| Crystal | Space group | Theory | Result | expt. |
|---|---|---|---|---|
| C₄H₄N₈ | P2₁/c | r²SCAN+rVV10 | cell volume per atom 9.8 Å^3/atom | volume = 10.52 Å³/atom (293 K, diffraction) |
| InRhSc | Pnma | r2SCAN meta-GGA | computed VBM–CBM gap 0.00 eV | - |